First-principles data

PBE+D2 gives the (10-10) surface of w-BN (P63mc) (11.1 Å film) a calculated E<sub>g</sub> of 3.8 eV. As measured, bulk BN (phase not stated) has a band gap of 6.4 eV (300 K, indirect).

r2SCAN+D3(BJ) gives Tl<sub>3</sub>AlGa<sub>2</sub>Se<sub>5</sub>Te (Cm) a calculated E<sub>g</sub> of 0.7 eV.

LDA predicts that a sheet of CdHgCl4 (C2/m) (1 layer) has a calculated E<sub>g</sub> of 2.6 eV.

HSE06@PBE gives the (100) polar orthorhombic HfO<sub>2</sub> surface (Pca2<sub>1</sub>) (thickness t = 10.4 Å) a calculated E<sub>g</sub> of 6.0 eV. When HfO2 (phase not stated) is measured, the band gap is 6.0 eV (gate dielectric).

SCAN predicts that ZrHf<sub>5</sub>C<sub>3</sub>N<sub>3</sub> (Cm) has a calculated E<sub>g</sub> of 0.0 eV.

HSE06 predicts that the (11-20) Li<sub>2</sub>ClI surface (R-3m) (thickness t = 8.0 Å) has a calculated E<sub>g</sub> of 4.9 eV.

optB88-vdW predicts that an isolated sheet of tungstenite (WS<sub>2</sub>) (P6<sub>3</sub>/mmc) (1-layer slab) has a calculated E<sub>g</sub> of 1.8 eV. Measurements on WS2 (monolayer, P63/mmc) find an optical gap of 2.01 eV (monolayer, 295 K, photoluminescence).

PW91 predicts that the (110) surface of CoCuAl2 (P4/mmm) (4.0 Å film) has a calculated E<sub>g</sub> of 0.0 eV.

HSE06 gives the (100) CsAlBr<sub>4</sub> surface (Pnma) (thickness t = 12.6 Å) a calculated E<sub>g</sub> of 5.6 eV.

LDA gives the (111) L12 LaPd<sub>3</sub> surface (Pm-3m) (thickness t = 12.2 Å) a calculated E<sub>g</sub> of 0.0 eV. In the lab, bulk LaPd3 (Pm-3m) shows a band gap of 0 eV (a metal, no gap).

PBEsol gives the (11-20) surface of CuPt-ordered InAlP2 (R3m) (4.0 Å film) a calculated E<sub>g</sub> of 2.0 eV. Experimentally, In0.5Al0.5P (zincblende random alloy, F-43m) has a smallest direct gap of 2.6 eV (film, low-temperature optical absorption).

PBEsol gives GePb<sub>3</sub>C<sub>3</sub>Sn (P3m1) a calculated E<sub>g</sub> of 0.0 eV.